Within PET-OMAD-S (machine-learned potential), MgAgSb [No. 216] (pressure: 6 GPa) is found to have a longitudinal speed of sound in a polycrystal of 4.180 km/s, a transverse speed of sound in a polycrystal of 1.756 km/s and an elastic Debye temperature of 214.8 K. Measurements on MgAgSb (I-4c2) at ambient pressure find a longitudinal speed of sound of 3.36 km/s and a transverse speed of sound of 1.715 km/s.
SiC [No. 187] was studied in DFT-PBE, where its computed band gap equals 0.60 eV. As measured, SiC (phase not stated) has a band gap of 2.3 eV (298 K, one of two polymorphs).
ZnSe was studied in PBEsol on HSE06 bands with spin–orbit coupling, where its electron mobility at 300 K (mean over directions) equals 802.6 cm²/(V s), its electron mobility at 300 K (in the strained plane, on average) equals 802.6 cm²/(V s), its electron mobility at 300 K (normal to the strained plane) equals 802.6 cm²/(V s), its hole mobility at 300 K (mean over directions) equals 76.97 cm²/(V s), its hole mobility at 300 K (in the strained plane, on average) equals 76.97 cm²/(V s) and its hole mobility at 300 K (normal to the strained plane) equals 76.97 cm²/(V s). As measured, it has an electron mobility of 540 cm²/(V s) (300 K, drift mobility, purest material) and a hole mobility of 28 cm²/(V s) (zincblende, 300 K, intrinsic).
CuTlSe2 [I-42d] was studied in DFT-PBEsol, where its volume equals 25.2 Å³/atom. Experimentally, it has a volume of 24.81 Å³/atom (diffraction).